DFT results

ZnIn2TiO6 (space group R3) by r²SCAN+rVV10 => net spin moment 0.00 μB per atom
AcNi2As2 (space group I4/mmm), (105) surface, no spin by r2SCAN => work function Φ 3.09 eV
RhIrGe2 (space group Pmn21) by r2SCAN => net spin moment 0.00 μB per atom
Lu5Se6S2 (space group #212), (110) surface by r²SCAN+rVV10 => work function Φ 5.44 eV
Ti2AlN (space group P63/mmc) by r2SCAN => bulk modulus B_0 168 GPa [experiment: bulk modulus = 169 GPa (powder, synchrotron X-ray diffraction in a diamond anvil cell to about 50 GPa)]
Ti15TeO32 (space group #8) by r²SCANh => calculated energy band gap 2.11 eV
LaNbO4 (space group #14) by r²SCAN+rVV10 => net spin moment 0.00 μB per atom
KLiTlGaF6 (space group #216) by r2SCAN => net spin moment 0.00 μB per atom
RbZrAsSe (space group #160) by r2SCAN => formation energy -1.29 eV per atom
Yb3SiO (space group #62) by r²SCAN+rVV10 => G 42 GPa, E-modulus 107 GPa
Ba4Cu2MgScO5Te2F (space group P4/nmm) by HSE06+D3 => calculated smallest direct band-gap energy E_g,dir 2.10 eV, calculated E_gap with SO coupling 1.86 eV, crystallographic density D_x 6.34 g/cm3, decomposition energy ΔE_d (compound minus competing phases) 40 meV atom⁻¹
CaV3O8 (space group #12) by HSE06 => formation energy -2.65 eV per atom
Ti2WReC4 (space group P-6m2), no spin by r2SCAN => crystallographic density D_x 10.65 g/cm3, E_coh 7.36 eV per atom, DOS at E_F 0.32 per eV per atom
Bi12GaO20 (space group I23) by r2SCAN (remark: with most of the surface rearranged) => elongation of the equilibrium crystal habit 1, equilibrium crystal shape (ECS) flatness 1, Wulff-shape surface energy Σγ_hkl A_hkl/ΣA_hkl 0.47 J/m², 5 nm particle formation energy -1.253 eV per atom, Wulff crystal sphericity 0.97
Ga2Ge2AsTe (space group R-3m) by HSE06 => calculated energy band gap 0.66 eV
Sr3VO4N (space group #14) by r2SCAN => bulk modulus B_0 59 GPa